## Mo2Ru5Co (Amm2)
MACE-MPA-0 (machine-learned potential) results
wavenumber of the lowest-lying optical phonon at the Brillouin zone centre (negative if imaginary): 101.0 cm⁻¹

## In2YAlN4 (P3m1)
DFT-LDA results
remark: doubtful: it includes the strain energy of another functional's geometry
enthalpy of formation: -0.87 eV atom⁻¹

## PdSn4 (Ccce), -0.5% uniaxial strain along [001]
SevenNet-l3i5 (machine-learned potential) results
strain energy: 0.065 meV atom⁻¹
uniaxial stress (tension positive): -0.174 GPa

## CaFCl (P63/mmc), under biaxial strain of +1% in the (11-20) plane
PET-OMAD-S (machine-learned potential) results
V/N: 17.9 Å³/atom
experimental value: unstrained CaFCl (P4/nmm): volume = 17.23 Å³/atom (diffraction)